First-principles data

| formula | symmetry | case | method | atomic volume [Å³ per atom] | observed |
|---|---|---|---|---|---|
| Cs2MnCl4 (cesium tetrachloromanganate(II)) | I4/mmm | - | r2SCAN+U+rVV10 | 31.3 | - |
| Zr3Be2B4 | C2/m | - | r2SCAN | 11.2 | - |
| La4AsS3 | I4/mmm | - | r2SCAN+rVV10 | 26.3 | - |
| BaMgGe | P4/nmm | - | r2SCAN | 28.7 | volume = 28.42 Å³/atom (diffraction) |
| Cu2ZnGeSe2S2 | Pmn2_1 | - | HSE06+D3 | 19.6 | - |
| Sc6O | R-3 | - | r2SCAN+rVV10 | 20.7 | - |
| ThZr7O8Se8 | R3 | - | r2SCANh | 17.1 | - |
| hexagonal tungsten disilicide | - | treated as non-magnetic | r2SCAN+rVV10 | 13.3 | WSi2 (I4/mmm): volume = 13.48 Å³/atom (diffraction) |
| Ca32Ti7SnN32 | P1 | - | r2SCANh | 15.7 | - |
| YRh2Si2 | I4/mmm | - | r2SCAN | 16.2 | - |
| SrAuIn3 | I4mm | - | r2SCAN | 26.4 | - |
| Cu8Al7TiO16 | R-3m | - | B3LYP | 10.5 | - |
| BiNb8Mo7O32 | Fmmm | - | r2SCAN+U | 12.2 | - |
| Mn16TiSi15O48 | P1 | - | r2SCAN+U | 11.5 | - |
| Rb2K3AuAs2 | P6_3/mmc | - | r2SCAN | 36.0 | - |
| Ag3AuS2 | R-3m | - | r2SCAN | 25.5 | Ag3AuS2 (P4132): volume = 19.13 Å³/atom (diffraction) |
| CuAu3 | I4/mmm | - | r2SCAN | 16.1 | CuAu3 (Pm-3m): volume = 15.58 Å³/atom (diffraction) |
| Nd3Si2S8Br | C2/c | - | HSE06 | 23.6 | volume = 22.97 Å³/atom (diffraction) |
| FeCoSi2 | P2_1 | - | PBEsol | 10.7 | - |
| beta-silver metavanadate | Cm | - | r2SCAN | 12.5 | AgVO3 (C2/c): volume = 14.08 Å³/atom (diffraction) |
| CuPt(CN)4 | Cmcm | - | r2SCAN+rVV10 | 16.4 | - |
| B2 YMg | Pm-3m | treated as non-magnetic | r2SCAN | 27.8 | YMg (Pm-3m): volume = 27.37 Å³/atom (diffraction) |
| FeAl3Si2 | Pbcn | - | PBEsol | 14.2 | - |
| rock-salt GaN | Fm-3m | - | r2SCAN+rVV10 | 9.4 | GaN (P63mc): volume = 11.52 Å³/atom (diffraction) |